DFT results

- Rh5Ga6 in Immm, (011) surface: r2SCAN meta-GGA surface energy γ 1.47 J m⁻²
- rock-salt NbC (100) surface in Fm-3m: r2SCAN meta-GGA (remark: on (100), O next to Nb, H to C) r2SCAN dissociative adsorption energy of H2O (adjacent fragments) -0.35 eV
- K2P2S6 in Immm: HSE06 hybrid DFT calculated minimum vertical gap between the valence and conduction bands 2.65 eV
- Ga2BaSe4 in Cccm: r²SCAN+rVV10 magnetic moment per atom 0.00 μB/atom
- 4H-ZnS in P63mc: an optimally tuned hybrid (PBE-based, with a spin-orbit correction) calculated direct–fundamental bandgap difference (optimally tuned hybrid functional) 0.00 eV
- MoYO3 in R-3, neutral molybdenum vacancy (V_Mo): r²SCAN+U vacancy-induced change in total magnetic moment 0.00 μ_B
- NaLiS in P4/nmm: r²SCAN+rVV10 bulk elastic modulus 39 GPa
- Sn3La2 in P-1: r2SCAN meta-GGA calculated density 6.95 g/cm³, decomposition energy ΔEd (compound minus competing phases) -12 meV atom⁻¹, cohesive energy of the solid 4.34 eV atom⁻¹, DOS at EF 0.43 per eV per atom
- Al4CoFe2 in I4/mmm: r2SCAN meta-GGA magnetic moment per atom 0.31 μB/atom
- RhBiSe in P213: HSE06 hybrid DFT calculated minimum vertical gap between the valence and conduction bands 1.02 eV, calculated fundamental gap including spin–orbit effects 0.55 eV
- Na2SeO3 in P-3, non-spin-polarized: r2SCAN meta-GGA average volume per atom 13.9 Å³/atom [experiment: Na2SeO3 (P21/c): volume 14.03 Å³/atom (293 K, diffraction)]
- Ta2N3 (101) surface in P21/m: r2SCAN meta-GGA work function φ 5.19 eV
- Ga3Ba3N5 in C2/c: r2SCAN meta-GGA formation energy per atom -0.70 eV atom⁻¹
- Nb5TiC6 in C2/m: r2SCAN meta-GGA bulk elastic modulus 304 GPa
- TiPtZn2 in F-43m, (110) surface: r2SCAN meta-GGA surface energy γ 1.66 J m⁻²
- perovskite GaHoO3: an optimally tuned hybrid (PBE-based) (remark: 4f levels left out) calculated direct–fundamental bandgap difference (optimally tuned hybrid functional) 0.00 eV, tuned short-range Fock exchange fraction α 26.4 %, spread Ω of the Wannier function used in the optimal tuning 1.18 Å²
- Pd5Mg2Te (010) surface in Pbam: r2SCAN meta-GGA surface energy γ 0.86 J m⁻²
- Sn3O4 in P42/mbc, ion: O, by: vacancy, directions: 1: r²SCAN (on a learned potential's structures, which DFT didn't relax again where its forces were small, with any size correction from that potential's own relaxations) migration energy for vacancy-mediated O diffusion along the most favorable pathway 0.90 eV
- Cd2KGe2 in I4/mmm: r2SCAN meta-GGA surface energy of the most stable facet and termination 0.31 J m⁻², work function of the most stable termination of the lowest-energy surface 1.89 eV
- Ni6SrGe4 in P-6m2: r2SCAN meta-GGA formation energy per atom -0.34 eV atom⁻¹
- Rh3Ni2 in C2/m: r2SCAN meta-GGA largest local moment 0.70 μ_B, magnetization 0.00 T, abs(P(EF)) 0.00 %, min(E_non-FM) − EFM -5 meV per magnetic atom
- W4Nb (001) surface in C2/m: r2SCAN meta-GGA surface energy γ 3.61 J m⁻²
- PbSb2O6-type CaSb2O6: an optimally tuned hybrid with spin-orbit coupling calculated bandgap 5.84 eV [experiment: band gap 3.6 eV (layered structure)]
- PtHf3N in Cmcm: r2SCAN meta-GGA formation energy E_f of the most favorable swap defect between two different elements 4.71 eV